Simulation summary

| Compound | Space group | System | Functional | Calculated band gap [eV] | experimental value |
|---|---|---|---|---|---|
| intermetallic Sc₄Au₂CuGa | R3̄m, No. 166 | (112̄0)-oriented surface, 11.7 Å thick film | r2SCAN | 0.00 | - |
| Cd₂Zn₃SSe₄ | C2, No. 5 | (100)-oriented surface, 9.1 Å thick film | HISS | 2.29 | - |
| intermetallic MgZrPdCu | F4̄3m, No. 216 | (110)-oriented surface, 11.3 Å thick film | HSE06 | 0.00 | - |
| Co4Pd | R-3m | - | optPBE-vdW | 0.00 | - |
| PbSnTe₂ (lead tin telluride) | P4/mmm, No. 123 | - | HSE12s | 0.33 | - |
| InAlBP₃ | Imm2, No. 44 | (010)-oriented surface, 5.5 Å thick film | PBEsol | 0.00 | - |
| Cu₄Hg₂PbGeS₆Se₂ | Cm, No. 8 | - | HSE12s | 0.41 | - |
| Bi₂GeO₅ | Cmc2₁, No. 36 | - | evGW@r²SCAN | 4.01 | Bi2GeO5 (orthorhombic, Cmc21): optical gap 3.35 eV (powder, nanostructure, from absorption edge near 370 nm, nanosheet microflowers, UV-vis diffuse reflectance) |
| GdFe₂B₂ (gadolinium iron boride) | I4/mmm, No. 139 | (101)-oriented surface, 10.0 Å thick film | HSE06 | 0.00 | - |
| Ru4CuAl5 | - | (110) film, about 9 Å thick ({310} on the underlying cubic axes) | HSE12s | 0.00 | - |
| Pb₄SnSe₄Te | Cm, No. 8 | (010)-oriented surface, 8.7 Å thick film | HSE06 | 1.41 | bulk Pb4SnSe4Te (alloy, Fm-3m): band gap 0.14 eV (300 K, handbook value) |
| Ti₅Se₄ (titanium selenide) | I4/m, No. 87 | (110)-oriented surface, 6.8 Å thick film | r²SCAN+SOC | 0.00 | - |